We ran HSE03 on ordered Mo0.5W0.5Au4 (space group Cmmm, orthorhombic) and found that its DOS within ~0.2 eV of E_F is 0.403 states/eV per atom.

When ordered SnCd2Se0.5Te2.5 (space group P3m1, trigonal) is calculated with HISS, the average volume per atom is 28.2 Å3/atom.

We ran RPA@PBEsol on CrCoNi2 (space group P4/mmm, tetragonal) (remark: doubtful: it includes the strain energy of another functional's geometry) and found that its ΔE_f is 0.07 eV/atom.

When Zr2Mg3Ge (space group Pmm2) is calculated with PBEsol, the DOS within ~0.2 eV of E_F is 0.628 states/eV per atom.

When ScRhPt2 (space group P4/mmm, tetragonal) is calculated with r²SCAN, the unit-cell parameter a is 3.925 Å, the lattice constant c is 3.997 Å, the density ρ is 14.51 g/cc and the average nearest-neighbor distance ⟨d_NN⟩ is 2.776 Å.

We ran r²SCAN on BiAuTe2 (space group R-3m, rhombohedral) (remark: without LO-TO splitting) and found that its highest-frequency Γ mode without LO–TO splitting is 201 1/cm.

When AgCuHgGeSe4 (space group I-4, tetragonal) (+1% biaxial strain in the (100) plane) is calculated with PBEsol, the strain-induced change in total energy is 0.770 meV/atom and the average in-plane stress (σ_xx + σ_yy)/2 (tensile > 0) is 0.523 GPa.

We ran HISS on TaNbPd (space group P4/nmm, tetragonal) and found that its DOS within ~0.4 eV of E_F is 0.597 states/eV per atom.

We ran PBEsol on RhSn2 (space group Fm-3m, cubic) and found that its bulk modulus B_0 is 116 GPa.

We ran PET-OMAD-S (machine-learned potential) on Nb2Co (space group I4/mcm, tetragonal) (-1.5% biaxial strain in the (110) plane) and found that its lowest zone-center optical phonon frequency (negative if imaginary) is 116.7 1/cm.

We ran PET-OMat-S (machine-learned potential) on CoNiAgIr (space group Pmm2) (on the lattice of CoNiAgCu) (remark: without LO-TO splitting) and found that its highest-frequency Γ mode without LO–TO splitting is 292 1/cm.

When ordered ZnSnAs0.5Sb1.5 (space group C2, monoclinic) is calculated with HSE06, the average volume per atom is 30.1 Å3/atom.

When BaSr2ZnSi2O8 (space group P-3m1, trigonal) (-0.75% biaxial strain in the (11-20) plane) is calculated with PBEsol, the lowest zone-center optical phonon frequency (negative if imaginary) is -39.88 1/cm, the mean high-frequency relative permittivity is 3.568 and the mean long-wavelength refractive index is 1.889.

When Sc3GeTe2 (space group P-3m1, trigonal) is calculated with PET-OMAD-S (machine-learned potential), the ΔE_f is -1.14 eV/atom.

When ordered CGe0.5Si2.5 (space group Pmm2, orthorhombic) is calculated with LAK, the DOS within ~0.4 eV of E_F is 0.032 states/eV per atom.

We ran SCAN+rVV10 on Ba2PdO4 (space group Cmmm, orthorhombic) and found that its ΔE_f is -1.93 eV/atom.

When LiRhIn2 (space group Fm-3m, cubic) is calculated with r2SCAN+SOC, the average volume per atom is 16.9 Å3/atom.

When VTaCB (space group P-6m2, hexagonal) is calculated with HSE06 (remark: doubtful: it includes the strain energy of another functional's geometry), the ΔE_f is -0.26 eV/atom.

We ran r²SCAN on NbP2 (space group C2/m, monoclinic) (+1% biaxial strain in the (001) plane, other dimensions held) and found that its lowest zone-center optical phonon frequency (negative if imaginary) is 171.0 1/cm.

We ran vdW-DF3-opt2 on L12 ZrRh3 (space group Pm-3m, cubic) and found that its lowest zone-center optical phonon frequency (negative if imaginary) is 152.1 1/cm.

When RbAlPH (space group P6_3mc, hexagonal) (+3% biaxial strain in the (0001) plane, other dimensions held) is calculated with PBEsol, the lowest zone-center optical phonon frequency (negative if imaginary) is 58.46 1/cm.

When FeNi3S4 (space group P-43m, cubic) is calculated with MACE-MPA-0 (machine-learned potential), the lowest zone-center optical phonon frequency (negative if imaginary) is 79.64 1/cm.

When Sn3Pb3Si2 (space group P3m1, trigonal) is calculated with r²SCAN, the ΔE_f is 0.25 eV/atom.

When ordered Hg0.5Mg0.5C2N2S2 (space group I-4, tetragonal) is calculated with HSE06, the calculated smallest direct gap is 3.880 eV and the hole effective mass (harmonic mean over directions) is 3.075 m0.

When Y3PtAg2 (space group P4/mmm, tetragonal) is calculated with AM05, the calculated band gap is 0.00 eV.

We ran r²SCAN on Na2HfTeO6 (space group R-3, rhombohedral) and found that its calculated smallest direct gap is 3.838 eV.

When AgAuCl4 (space group C2/c, monoclinic) is calculated with SevenNet-0+D3(BJ) (machine-learned potential), the average volume per atom is 23.9 Å3/atom. Experimentally, AgAuCl4 (C2/c) has a volume of 24.88 Å³/atom (diffraction).

We ran HSE06 on AlNbO4 (space group Cmmm, orthorhombic) (on the lattice of TiNbO4) and found that its calculated band gap is 2.95 eV.

When NiGe (space group P4/nmm) is calculated with BLYP, the DOS within ~0.2 eV of E_F is 0.393 states/eV per atom and the average Fermi velocity is 5.185 10⁵ m/s.

When Y2Fe2CSi2 (space group C2/m) (at 1.5 GPa) is calculated with PET-OMat-S (machine-learned potential) (remark: without LO-TO splitting), the highest-frequency Γ mode without LO–TO splitting is 871 1/cm.

When Zr3InN (space group Pm-3m) is calculated with MACE-MPA-0 (machine-learned potential), the ΔE_f is -0.95 eV/atom.

We ran BLYP on alpha-Pt2Si (+2.4% biaxial strain in the (100) plane) and found that its DOS within ~0.2 eV of E_F is 0.266 states/eV per atom, its average Fermi velocity is 10.57 10⁵ m/s, its strain-induced change in total energy is 6.522 meV/atom and its average in-plane stress (σ_xx + σ_yy)/2 (tensile > 0) is 2.522 GPa.